First-principles data

[r²SCAN] YPt4Ga [No. 187]: volume = 18.0 Å³ per atom
[r2SCAN+rVV10] K2MgHfSe4 [P2/m]: volume = 25.6 Å³ per atom
[PBE] NaSeCN [No. 62]: volume = 21.9 Å³ per atom
[r²SCAN] KCoF4 [No. 36]: volume = 14.3 Å³ per atom
[r²SCAN] RbLuHgF6 [No. 174]: volume = 13.7 Å³ per atom
[r2SCAN+rVV10] MnTh2N2 [No. 139], nonmagnetic calculation: volume = 20.3 Å³ per atom
[r²SCAN] LuGaF6 [No. 225]: volume = 16.1 Å³ per atom
[r²SCAN] ZrFe4Be4Al4 [No. 139]: volume = 12.3 Å³ per atom
[r2SCAN+rVV10] Ac2MgZn3Ge4 [No. 115]: volume = 21.4 Å³ per atom
[HSEsol] Ra2SrP2 [No. 164]: volume = 35.2 Å³ per atom
[r²SCAN] ThGa2 [P6/mmm]: volume = 22.2 Å³ per atom; vs experiment: volume 22.17 Å³/atom (diffraction)
[r2SCAN+U] LiCoNbO4 [Cmc21]: volume = 10.9 Å³ per atom
[r2SCAN+U] Y5Fe2O12 [No. 5]: volume = 12.7 Å³ per atom
[r2SCAN+rVV10] NaOH·3H2O [No. 8]: volume = 7.4 Å³ per atom
[r2SCAN+rVV10] Cs2ScInBr6 [No. 187]: volume = 38.2 Å³ per atom
[r²SCAN] Fe4Co5Ga [C2/m]: volume = 11.5 Å³ per atom
[r2SCAN+rVV10] Ti2TlC [P63/mmc]: volume = 15.1 Å³ per atom
[r²SCAN] Dy4Ir7Sn6 [No. 166]: volume = 20.6 Å³ per atom
[r²SCAN] FeCo2Si2 [No. 12]: volume = 10.6 Å³ per atom
[r²SCAN] ThIrPtB [No. 153]: volume = 17.2 Å³ per atom
[PBE] Li4BN5 [No. 123]: volume = 12.6 Å³ per atom
[r²SCAN] U2Hf [No. 194], nonmagnetic calculation: volume = 20.8 Å³ per atom
[PBE] silver(II) oxide [No. 221]: volume = 13.7 Å³ per atom; vs experiment: AgO (C2/c): volume 13.31 Å³/atom (diffraction)
[r²SCAN] RhSnS [No. 14]: volume = 18.8 Å³ per atom
[r²SCAN] PrMgCu2 [R-3m]: volume = 20.2 Å³ per atom
[r²SCAN] LiMgRuSn [No. 216]: volume = 16.1 Å³ per atom
[r²SCAN] LaRh2Pt3 [P6/mmm]: volume = 18.1 Å³ per atom
[r2SCAN+U] V3O4 [Imma]: volume = 10.8 Å³ per atom
[r2SCAN+U] Ra2NdFeO5 [No. 14]: volume = 18.3 Å³ per atom
[r2SCAN+rVV10] Ce4BiO4I [P4/mmm]: volume = 21.6 Å³ per atom
[r²SCAN] shandite-type Pd3Pb2S2: volume = 20.8 Å³ per atom
[r²SCAN] CsRbNa2H4 [No. 99]: volume = 21.6 Å³ per atom